{"formula": "gallium aluminum antimonide Ga5Al2Sb7", "sg": "I-4m2", "case": "+2.4% strain along [001], no Poisson relaxation", "xc": "PBEsol", "strain-induced change in total energy [meV atom⁻¹]": 3.912, "uniaxial stress σ (positive in tension) [GPa]": 1.891}
{"formula": "Mg3WAu12 intermetallic", "sg": "P4/mmm", "xc": "SevenNet-l3i5 (machine-learned potential)", "bulk elastic modulus [GPa]": 125}
{"formula": "Pd2AuCoSn4", "sg": "P-3m1", "xc": "MACE-MPA-0 (machine-learned potential)", "elastic constant C44 [GPa]": 44.28, "VRH Poisson's ratio": 0.356, "polycrystalline P-wave velocity [km s⁻¹]": 3.664, "aggregate shear-wave velocity V_S [km s⁻¹]": 1.730, "θ_D from the mean sound velocity [K]": 212.1}
{"formula": "Rb2ZnSnTe4", "sg": "I-42m", "xc": "sX-LDA", "m_e* [m₀]": 0.36}
{"formula": "zinc gallium oxide ZnGa2O4", "sg": "Cmcm", "xc": "PBEsol", "threshold energy for strong absorption (10 per micrometer) [eV]": 3.637, "reflectivity R(λ = 589 nm) [%]": 15.67, "refractive index at 589 nm": 2.310, "k (589 nm)": 0.018, "refractive index at 193 nm": 2.674, "k (193 nm)": 0.745, "measured": "ZnGa2O4 (spinel, Fd-3m): refractive index 1.948 (single crystal, at 600 nm, ellipsometry)"}
{"formula": "nickel silver selenide Ni4AgSe8", "sg": "F-43m", "case": "uniaxial [111] strain of +2.4%", "xc": "PET-OMAD-S (machine-learned potential)", "average volume per atom [A^3/atom]": 19.7}
{"formula": "C13H16Ru", "sg": "P-1", "case": "at 2 GPa", "xc": "SCAN+rVV10", "average volume per atom [A^3/atom]": 7.4, "measured": "C13H16Ru (P-1) at ambient pressure: volume 8.54 Å³/atom (100 K, diffraction)"}
{"formula": "C2H8N6NiS2", "sg": "P21/c", "xc": "HSE06", "calculated energy band gap [eV]": 3.23}